Simulation summary

hybrid DFT (HSE06) gives the lanthanum titanium oxide La4Ti3O12 (R-3, No. 148) a calculated smallest direct gap of 4.57 eV. When it is measured, the band gap is 3.9 eV (powder, diffuse reflectance).

hybrid DFT (HSE06) gives (B3P4H16)(BF4) (P21/m, No. 11) a calculated smallest direct gap of 6.80 eV.

hybrid DFT (HSE06) gives SrAlGeO3(BO3) (P-3, No. 147) a calculated smallest direct gap of 5.66 eV.

HSEsol gives ZnSb2Se (R3m, No. 160) a calculated smallest direct gap of 0.72 eV, a density of 5.73 g cm⁻³ and a decomposition energy (negative if stable) of 129 meV/atom.

hybrid DFT (HSE06) predicts that MgGaSiAs3 (Cc) has a calculated smallest direct gap of 2.24 eV.

hybrid DFT (HSE06) predicts that ZnInGaGeAs4 (I-4, No. 82) has a calculated smallest direct gap of 0.86 eV, a density of 5.36 g cm⁻³ and a decomposition energy (negative if stable) of 8 meV/atom.

hybrid DFT (HSE06) gives molybdite (MoO3) a calculated smallest direct gap of 4.24 eV and a calculated SOC-corrected band gap of 3.28 eV. In experiments on MoO3 (Pnma), the band gap is 3.2 eV (orthorhombic alpha-MoO3). In experiments on MoO3 (orthorhombic alpha-MoO3, Pnma), the smallest direct gap is 3.2 eV (nanostructure, diffuse reflectance spectroscopy).

DFT (r2SCAN) predicts that the magnesium tantalum nitride Mg2TaN3 (Cmc21, No. 36) has a calculated smallest direct gap of 3.56 eV.